Computed values

## tetragonal PbTiO3, under uniaxial strain of +3% in the [110] direction, other dimensions fixed
DFT (PBE) results
directionally averaged hole effective mass (harmonic mean): 0.642 mₑ
elastic strain energy: 7.417 meV per atom
uniaxial tensile stress (negative in compression): 5.890 GPa

## Y2InGaO6 (space group P-6m2), +1% biaxial strain in the (0001) plane
DFT (PBEsol) results
lattice strain Δd/d0 of the (0001) planes: -1.141 %

## tungsten vanadium oxide WVO4 (space group No. 65), -2% [100] uniaxial strain
DFT (PBEsol) results
net magnetization: 0.00 μB per atom

## wurtzite MgTe, +1.2% equibiaxial strain in (0001)
DFT (PBEsol) results
lowest zone-centre optic mode frequency (negative when imaginary): 37.48 cm-1
mean clamped-ion dielectric constant: 5.577
polarization-averaged long-wavelength refractive index: 2.362
optical birefringence (extraordinary minus ordinary): 0.028

## NbMoSSe3 (space group No. 156), +1% equibiaxial strain in (0001)
PBE+SOC results
average DOS within approximately ±0.2 eV of the Fermi level: 0.460 states/eV per atom

## RuPd4AlI2, sheet, +2% biaxial strain in its plane
DFT (PBE) results
mean nearest-neighbor separation: 2.724 angstrom
separation of the outermost nuclei along the surface normal: 7.514 angstrom
shortest Ru–neighbor distance in the first coordination shell: 2.686 angstrom
distance from Ru to its farthest first-shell neighbor: 2.860 angstrom

## SnSiO4 (space group Cmmm)
PET-MAD-S 1.6 (machine-learned potential) results
lowest zone-centre optic mode frequency (negative when imaginary): 153.0 cm-1

## magnesium palladium arsenide Mg3Pd3As4 (space group No. 215), +0.8% [111] uniaxial strain
DFT (PBEsol) results
volume per atom: 20.9 Å^3/atom

## Cd3BN3 (space group No. 123)
SevenNet-0 (machine-learned potential) results
volume per atom: 13.9 Å^3/atom

## molybdenum oxide MoO3, two-dimensional crystal, strained +0.8% along both in-plane axes
PET-OMAD-S (machine-learned potential) results
elastic strain energy: 1.093 meV per atom
avg. in-plane σ2D (tension > 0): 1.202 N/m

## Mo (space group I4/mmm)
PET-OMat-S (machine-learned potential) results
volume per atom: 16.1 Å^3/atom
measured: Mo (Im-3m): volume = 15.59 Å³/atom (diffraction)

## B2 PdMn (space group Pm-3m)
DFT (PBE) results
remark: not the ground state
volume per atom: 15.2 Å^3/atom
measured: volume = 15.63 Å³/atom (diffraction)

## In2GaAlSbAs3 (space group Pmm2), -1% uniaxial strain along [010]
hybrid DFT (HSE06) results
calculated bandgap: 0.94 eV

## strontium iridium nickel oxide Sr3Ir2NiO9 (space group No. 194)
PBE+U results
volume per atom: 13.0 Å^3/atom

## Na2CrOF4 (space group No. 63)
PBE+U results
length of lattice vector a: 3.670 angstrom
cell parameter along the b axis: 11.84 angstrom
c lattice constant: 10.92 angstrom

## hexagonal-diamond Ge (space group No. 194), pressurized to 3 GPa
optB88-vdW results
volume per atom: 23.2 Å^3/atom
measured: Ge (Fd-3m) at ambient pressure: volume = 22.64 Å³/atom (298 K, diffraction)